Calculated properties

Compound  Space group  Case  Functional  Remark  Result  experimental value
Ti2Cr6CN3  C2, #5  -  MACE-MPA-0 (machine-learned potential)  -  volume per atom 10.2 Å^3/atom  -
Zr2TiN3(001) surface  Immm, #71  14.1 Å film  MACE-MPA-0 (machine-learned potential)  -  surface energy 2.30 J m⁻²  -
rutile magnesium difluoride  -  -  PBE0@PBE  -  calculated maximum bandgap in the neighbourhood of the Fermi energy 10.18 eV; calculated occupied-unoccupied gap 10.18 eV  optical gap = 11.8 eV (single crystal)
NaPt3B  P6/mmm, #191  B_i^{0}, 30-atom cell, from the pure elements  DFT (r2SCAN)  -  ΔE_f -0.09 eV  -
diantimony trioxide(001) surface  Pccn, #56  10.8 Å film  DFT-PBE  -  calculated energy gap 1.86 eV  Sb2O3 (Pccn): optical gap = 3.32 eV (taking the transition as direct, at an unstated temperature, by diffuse reflectance, on a powder)
AlBN2  R3m, #160  -  hybrid DFT (HSE06)  -  calculated direct band gap 5.320 eV  -
zinc-blende AlP  F-43m  (110) surface, 11.6 Å film  DFT-PBE  -  ionization potential 5.73 eV  -
gallium(II) selenide  -  V_Se^{0} in a sheet, 36-atom cell, Ga-rich  DFT-PBEsol  -  ΔE_f 1.62 eV  -
Ga2PSb  P-4m2, #115  Ga_Sb^{0}, under +1% of biaxial strain in the (001) plane, 32-atom cell, from the pure elements  DFT (r2SCAN)  doubtful: it includes the strain energy of another functional's geometry  ΔE_f 1.38 eV  -
HgZn3Se4  Cm, #8  -  HSE06@PBE  -  calculated energy gap 1.40 eV  -
Sn2SSe3  Pm  -  PBEsol+D3(BJ)  doubtful: it includes the strain energy of another functional's geometry  enthalpy of formation -0.45 eV per atom  -
β-trisilicon tetranitride(0001) surface  P63/m, #176  5.8 Å film  PBEsol+D3(BJ)  doubtful: it includes the strain energy of another functional's geometry  surface energy 3.13 J m⁻²  Si3N4 (phase not stated): mean surface energy = 1.8 J/m² (powder, clean, not oxidised)
AgGaTe2  I-42d  Al substituting for Ga, 1 in 8  DFT (LDA)  doubtful: it includes the strain energy of another functional's geometry  ΔE_sub -0.37 eV  -
Pt2GeSi(110) surface  P4mm, #99  4.9 Å film  DFT-PBEsol  -  density of states within about 0.2 eV of the Fermi energy 0.177 states/eV per atom  -
Pb3SSe2(001) surface  Immm, #71  19.6 Å film  HSE06@PBE  doubtful: the step to a band edge, which was taken from another method's bands, may not hold here  calculated energy gap 0.75 eV  -
MgSnCdZnO4  Pmmm, #47  -  DFT (LDA)  doubtful: it includes the strain energy of another functional's geometry  enthalpy of mixing ΔH_mix from the P4/mmm end members Mg2CdZnO4 and Sn2CdZnO4 65.87 meV per atom  -
lanthanum orthotantalate(010) surface  Cmc21, #36  7.3 Å film  DFT-PBE  -  calculated direct band gap 3.200 eV  -
bcc Fe  Im-3m  -  MEAM (force field)  -  volume per atom 11.7 Å^3/atom  volume = 11.84 Å³/atom (diffraction)
Mg2AsI  R3m, #160  V_Mg^{0} (4-fold site), 28-atom cell  DFT-PBE  doubtful: the moment doesn't fit the electron count, so bands are partly filled on this k-mesh  net spin magnetisation per cell 0.999 μB; highest spin magnetic moment among all atomic sites 0.366 μB  -
GaSc3B2N6  Cm, #8  -  vdW-DF-cx  doubtful: it includes the strain energy of another functional's geometry  enthalpy of formation -1.26 eV per atom  -
ZrTiSi2  Pmc21, #26  Hf_Zr, 25% Hf  optB88-vdW  -  density of states within about 0.4 eV of the Fermi energy 0.383 states/eV per atom  -
perovskite sodium trifluorozincate(001) surface  -  10.8 Å film  DFT-PBEsol  -  EA 3.53 eV  -
Ca2Be4As3P  P1  Te substituting for As (site 2 of 3), 1 in 15  DFT (r2SCAN)  doubtful  ΔE_sub 1.18 eV  -
Mg2SnSiN4  I-4, #82  V_Sn^{0}, 32-atom cell, from the pure elements  revTPSS  doubtful: it includes the strain energy of another functional's geometry  ΔE_f 7.04 eV  -
Nb2S3Se  P3m1, #156  S_Se^{0} (site 1 of 2), 36-atom cell, from the pure elements  DFT-PBE  doubtful: it includes the strain energy of another functional's geometry  ΔE_f -0.47 eV  -
SnMoSe4  P-6m2, #187  Sb_Sn, 1 in 4  DFT (LDA)  -  density of states within about 0.4 eV of the Fermi energy 0.329 states/eV per atom  -
Tl2ZnI3Cl  P21, #4  -  SCAN  doubtful: it includes the strain energy of another functional's geometry  enthalpy of formation -0.92 eV per atom  -
MoGeSi  I4mm, #107  -  DFT-PBEsol  -  density of states within about 0.4 eV of the Fermi energy 0.180 states/eV per atom  -
WMoN(11-20) surface  R3m, #160  5.7 Å film  DFT-PBEsol  -  density of states within about 0.2 eV of the Fermi energy 0.692 states/eV per atom  -
Pb2STe  R-3m, #166  Bi_Te, 1 in 7  SevenNet-0 (machine-learned potential)  -  ΔE_sub 1.23 eV  -
Zn2SSe  P63mc  (10-10) surface, 3.4 Å film  DFT-PBE  -  EA 3.55 eV  -
HfZr2N3  C2/m  (100) surface, 13.7 Å film  PET-MAD-S 1.6 (machine-learned potential)  -  surface energy 1.39 J m⁻²  -